Formula, Space group, System, Method, Remark, Result, measured
B1 magnesium monoxide, -, at 3 GPa, PBEsol, -, calculated band gap 4.81 eV, MgO (Fm-3m) at ambient pressure: band gap 7.8 eV (direct)
HfAl2, P6/mmm, -, PBEsol, -, energy of formation -0.34 eV/atom, -
PtS, P42/mmc, at 10 GPa, PET-OMAD-S (machine-learned potential), -, bulk modulus 186 GPa, -
CsCl-type HfOs, -, -, PBEsol, -, density of states within about 0.2 eV of the Fermi level 0.144 states/eV per atom; shear modulus (Hill average) 126.8 GPa; Young's modulus (Hill average) 324.6 GPa; elastic constant C11 444.3 GPa; elastic constant C12 146.2 GPa; elastic constant C44 113.8 GPa, -
fcc hafnium metal, -, -, PBEsol, -, "density of states within about 0.2 eV of the Fermi level 1.425 states/eV per atom; mean Fermi velocity 4.777 10⁵ m/s; Drude plasma energy (mean over directions) 6.595 eV; resistivity times mean free path, ρλ (mean over directions) 5.911 10⁻¹⁶ Ω m²; energy relative to the hcp structure 68.40 meV/atom", -
Ni3Si, Pm-3m, -, PBEsol, without LO-TO splitting, top optical phonon 337 cm-1, -
L12 Pt3Y, Pm-3m, -, PBE, -, energy of formation -0.98 eV/atom, formation enthalpy -347.6 kJ/mol (direct synthesis calorimetry)
TiSiC2, R3m, -, PBE, -, static permittivity 19.9, -
rock-salt BaSe, Fm-3m, -, PBEsol, -, volume 35.4 Å³/atom, volume 35.94 Å³/atom (diffraction)
zinc telluride, F-43m, -0.8% biaxial strain in the (001) plane, revPBE, -, "energy relative to the unstrained cell 0.759 meV/atom; mean in-plane stress, positive in tension -0.467 GPa", -
Mo3Ag, Pm-3m, -, PBEsol, -, "elastic constant C44 162.6 GPa; Drude plasma energy (mean over directions) 6.783 eV; resistivity times mean free path, ρλ (mean over directions) 7.401 10⁻¹⁶ Ω m²; Poisson's ratio (Hill average) 0.324; longitudinal speed of sound in a polycrystal 5.917 km/s; transverse speed of sound in a polycrystal 3.018 km/s", -
MgAg2Cd, Fm-3m, -, rSCAN, -, density of states within about 0.2 eV of the Fermi level 0.256 states/eV per atom; mean Fermi velocity 14.17 10⁵ m/s, -
Ag3Pb, Pm-3m, -, TPSS, "doubtful: the k-mesh, or the interpolation on it, may be too coarse", density of states within about 0.4 eV of the Fermi level 0.297 states/eV per atom, -
VWSi4, Cmmm, -, PBEsol, -, density 7.400 g/cm³; mean distance to the nearest neighbour 2.564 Å; lattice constant a 4.476 Å; lattice constant b 7.787 Å; lattice constant c 4.470 Å; mean distance from the V site to its 10 nearest neighbours 2.582 Å, -
rocksalt calcium monoselenide, -, -, AM05, -, mean electron mass 0.38 m_e, -
LaCu2, P6/mmm, -, LDA, -, "density of states within about 0.2 eV of the Fermi level 0.593 states/eV per atom; mean Fermi velocity 5.501 10⁵ m/s; Drude plasma energy (mean over directions) 5.372 eV; Drude plasma energy (in the basal plane) 5.793 eV; Drude plasma energy (along c) 4.412 eV; resistivity times mean free path, ρλ (mean over directions) 10.60 10⁻¹⁶ Ω m²", -